First-principles data

Within SevenNet-0 (machine-learned potential), In4BPAs4 in Imm2 is found to have a lowest Γ-point phonon frequency excluding acoustic modes (imaginary reported as negative) of 33.72 cm-1.
HfMn3Li8 in No. 156 was studied in r2SCAN meta-GGA (remark: not the ground state), where its density equals 3.262 g cm⁻³, its mean nearest-neighbour distance equals 2.695 Å, its cell parameter a equals 5.206 Å, its cell parameter along the c axis equals 8.650 Å and its average distance from the Li site to its first coordination shell equals 2.820 Å.
WCo2Cu in I4/mmm was studied in MACE-MPA-0 (machine-learned potential), where its enthalpy of formation equals 0.07 eV/atom.
Within HSE06 hybrid DFT, Cu2HgGeSe3Te in No. 8 (+3.6% strain along [010], no Poisson relaxation) (remark: doubtful) is found to have a computed Eg^dir of 0.285 eV.
SrAuBi in No. 160 was studied in HISS+SOC, where its DOS within ~0.2 eV of EF equals 0.073 states/eV per atom.
zinc oxide in No. 156 (+2.4% strain along [11-20], no Poisson relaxation) was studied in LDA (VWN), where its computed Eg^dir equals 0.616 eV. Experimentally, unstrained ZnO (P63mc) has a band gap of 3.4 eV.
Gd2CN2O2 in P-3m1 was studied in MACE-MPA-0 (machine-learned potential), where its atomic volume equals 14.9 Å³ per atom.
Cr7Al in No. 139 was studied in r2SCAN meta-GGA (remark: doubtful: the cells may be in different spin or electronic states, so their differences needn't come from the stated change), where its elastic constant C33 equals 388.9 GPa and its elastic constant C44 equals 112.0 GPa.
Within DFT (PBEsol), X2 phase yttrium orthosilicate ((010)-plane biaxial strain: +0.5%) (remark: doubtful) is found to have a hole conductivity effective mass (directional harmonic mean) of 1.905 mₑ.
CsReF6 in No. 166 was studied in r2SCAN meta-GGA, where its cell parameter a equals 8.015 Å, its cell parameter along the c axis equals 7.960 Å, its density equals 4.873 g cm⁻³ and its mean nearest-neighbour distance equals 2.052 Å.
Within r2SCAN meta-GGA, Sr2Ti2Sb2OF2 in No. 139 ((001)-plane biaxial strain: +0.75%) is found to have a cell parameter a of 4.129 Å, a cell parameter along the c axis of 20.89 Å, a density of 5.299 g cm⁻³, a mean nearest-neighbour distance of 2.432 Å, a minimum first-shell coordination distance d_min of Sr of 2.485 Å and a maximum first-shell Sr–neighbour separation r_max of 2.485 Å. Experimentally, unstrained Sr2Ti2Sb2OF2 (I4/mmm) has a = 4.109 Å.
Tl2SeCl4Br2 in I4/mmm (-1.5% biaxial strain in the (001) plane) was studied in HSE06 hybrid DFT, where its atomic volume equals 29.4 Å³ per atom.